Simulation summary

Ga4SbAs3 (P-43m), [110] axis strained uniaxially by +1.5%
functional: PET-OMAD-S (machine-learned potential)
volume: 24.3 Å³ per atom

Pb3MgSnS5 (I4mm), +3% biaxial strain in the (100) plane
functional: GGA-PBEsol
volume: 25.0 Å³ per atom

β-Sn (I41/amd), (001) in-plane biaxial strain of +1.5%
functional: GFN1-xTB (tight binding)
volume: 22.8 Å³ per atom
experiment: unstrained Sn (I41/amd): volume = 27.05 Å³/atom (diffraction)

sodium chromium fluoride (Na3CrF7) (Cm)
functional: PBE+U
volume: 13.2 Å³ per atom

yttrium silicide (YSi2) (P6/mmm)
functional: GGA-PBEsol
volume: 18.6 Å³ per atom
experiment: volume = 17.71 Å³/atom (diffraction)

titanium niobium nitride (Ti3NbN4) (Pm-3m)
functional: r²SCAN
volume: 10.0 Å³ per atom

wurtzite BAs (P63mc), -1% biaxial strain in the (0001) plane
functional: WC
volume: 13.4 Å³ per atom
experiment: unstrained BAs (F-43m): volume = 13.63 Å³/atom (diffraction)

Cd4S3Se (Pm)
functional: GGA-PBE
volume: 26.5 Å³ per atom

Zn4Sn2SiGeN8 (P1), (001) in-plane biaxial strain of -2%
functional: SevenNet-0 (machine-learned potential)
volume: 12.3 Å³ per atom

SnSi3CGe3 (Pm), (001) in-plane biaxial strain of +3%
functional: PET-OMat-S (machine-learned potential)
volume: 21.1 Å³ per atom

scandium indium nitride (Sc5InN6) (Cmmm)
functional: MACE-MPA-0 (machine-learned potential)
volume: 11.7 Å³ per atom

aluminum tantalum oxide (AlTaO4) (Cmc21)
functional: GGA-PBEsol
volume: 11.9 Å³ per atom
experiment: AlTaO4 (C2/m): volume = 11.73 Å³/atom (diffraction)

ZnPb (R-3m)
functional: PET-OMAD-S (machine-learned potential)
remark: doubtful: it relaxed to a cell whose proportions differ from the given one's by over 8%
volume: 23.5 Å³ per atom

Ge2S3Se (P3m1)
functional: PBE+D3(BJ)
volume: 20.1 Å³ per atom

MgZnO2 (P4/mmm), +1.5% biaxial strain in the (001) plane
functional: GGA-PBEsol
volume: 9.7 Å³ per atom

Pb5SSe4 (Immm)
functional: r²SCAN
volume: 28.9 Å³ per atom

CaMg2As2 (P-3m1)
functional: MACE-MPA-0+D3(BJ) (machine-learned potential)
volume: 22.7 Å³ per atom
experiment: volume = 23.26 Å³/atom (diffraction)

intermetallic Li4CoZnIn2 (R3m)
functional: GGA-PBEsol
volume: 15.2 Å³ per atom

intermetallic Au10InBi (C2), (100) in-plane biaxial strain of -1.5%
functional: GGA-PBE
volume: 19.3 Å³ per atom

cesium aluminum hydride (CsAlH4) (I-4m2)
functional: MACE-MPA-0 (machine-learned potential)
volume: 18.8 Å³ per atom

rock-salt ZrN
functional: PET-MAD-S 1.6 (machine-learned potential)
volume: 12.2 Å³ per atom
experiment: volume = 11.99 Å³/atom (diffraction)

yttrium lutetium tantalum oxide (YLuTa2O8) (C2)
functional: GGA-PBE
volume: 12.4 Å³ per atom

MgMn2S4 (Fd-3m)
functional: PET-OMat-S (machine-learned potential)
volume: 19.5 Å³ per atom

Mg5LaY4 (P4/mmm), -0.5% uniaxial strain along [100]
functional: PET-OMAD-S (machine-learned potential)
volume: 27.2 Å³ per atom

sodium iron hafnium oxide (NaFeHf2O6) (I-42m)
functional: GGA-PBEsol
remark: not the ground state
volume: 12.0 Å³ per atom

SnGe7C4 (Cm)
functional: MACE-MPA-0 (machine-learned potential)
volume: 16.3 Å³ per atom

NaBH4 (P42/nmc)
functional: AM05
volume: 9.3 Å³ per atom

sodium lithium copper oxide (NaLiCu2O4) (P-1), (010) in-plane biaxial strain of +1.5%
functional: GGA-PBE
volume: 11.2 Å³ per atom

Mg2GeSiN4 (Pc), [100] axis strained uniaxially by +1.6%
functional: PET-MAD-S 1.6+D3(BJ) (machine-learned potential)
volume: 11.2 Å³ per atom

cubic BN, (111) in-plane biaxial strain of +1.5%
functional: GGA-PBEsol
volume: 6.0 Å³ per atom
experiment: unstrained BN (F-43m): volume = 5.91 Å³/atom (diffraction)

zirconium titanium oxide (ZrTi3O8) (P-4m2)
functional: rigid-ion Morse (force field)
volume: 12.2 Å³ per atom

intermetallic Fe13Co3 (P4/mmm)
functional: PET-OMat-S (machine-learned potential)
volume: 11.5 Å³ per atom